DFT results

Pb2SnSSe2 (P-3m1), +2% biaxial strain in (10-10), no Poisson relaxation by BEEF-vdW => theoretical electronic band gap 0.3 eV
PdNi2Tl (P4/mmm) by PBEsol => theoretical electronic band gap 0.0 eV
monoclinic WO3 (P21/c), under uniaxial strain of +1% in the [010] direction by r2SCAN0+SOC (remark: doubtful: the cells may differ in a second way, such as a distortion that only some of them made, so their differences needn't come from the stated change) => theoretical electronic band gap 3.9 eV [experiment: unstrained WO3 (monoclinic, P21/c): band gap = 2.8 eV]
InAl4BAs6 (P3m1) by WC => theoretical electronic band gap 0.0 eV
Ag5Sn (R32) by HSE03 => theoretical electronic band gap 0.0 eV
SnSi2 (I41/amd), +1.6% biaxial strain in the (110) plane by r2SCAN+SOC (remark: doubtful: the gap is so narrow that the bands may be crossed or inverted) => theoretical electronic band gap 0.1 eV
CaPtGa (P63/mmc) by HSE06 => theoretical electronic band gap 0.0 eV
TeO2 (Fdd2) by HSE06 => theoretical electronic band gap 4.7 eV [experiment: TeO2 (P43212): band gap = 3.69 eV (powder, 295 K, diffuse reflectance)]